Li3BiO3 (P-1): theory against experiment

Volume
- calculated, r2SCAN: 12.37 Å³/atom
- measured: 12.51 Å³/atom (diffraction)